r2SCAN meta-GGA predicts that Li3Sn in Fm-3m (at 3 GPa) (remark: without LO-TO splitting) has an ω_max(Γ) of 394 cm⁻¹. HSE06 hybrid DFT predicts that CaYNi2 in P4/mmm, #123 (remark: without LO-TO splitting) has an ω_max(Γ) of 217 cm⁻¹. r2SCAN+rVV10 gives Cu2CrS4 in P-42m (+2% biaxial strain in the (001) plane, other dimensions held) (remark: without LO-TO splitting) an ω_max(Γ) of 474 cm⁻¹. HSE06 hybrid DFT gives PbHg2MgTe4 in I-4, #82 (remark: without LO-TO splitting) an ω_max(Γ) of 226 cm⁻¹. BEEF-vdW predicts that PdAgO2 in Pmmm, #47 (biaxial ε∥ = -1%, (001) plane) (remark: without LO-TO splitting) has an ω_max(Γ) of 503 cm⁻¹. HSE06 hybrid DFT predicts that TaIr2B4 in Immm, #71 (remark: without LO-TO splitting) has an ω_max(Γ) of 774 cm⁻¹. DFT (PBEsol) predicts that NaLiCdO2 in P3m1, #156 (biaxial ε∥ = +3%, (11-20) plane) (remark: without LO-TO splitting) has an ω_max(Γ) of 482 cm⁻¹. HSE06 hybrid DFT gives YInCu in I4mm, #107 (remark: without LO-TO splitting) an ω_max(Γ) of 147 cm⁻¹. rVV10 gives Sn3Se4Te2 in P-3m1, #164 (remark: without LO-TO splitting) an ω_max(Γ) of 208 cm⁻¹. HISS+SOC gives SrHfP2O8 in P-3, #147 (remark: without LO-TO splitting) an ω_max(Γ) of 1270 cm⁻¹. DFT (PBEsol) gives InAl2P2N in I-4m2, #119 (remark: without LO-TO splitting) an ω_max(Γ) of 488 cm⁻¹. In the lab, unstrained SiO2 (rutile (stishovite), P42/mnm) shows a highest zone-centre phonon of 967 cm⁻¹ (Raman scattering). DFT (PBEsol) gives SiO2 in I41/amd (on the lattice of GeO2) (remark: without LO-TO splitting) an ω_max(Γ) of 734 cm⁻¹.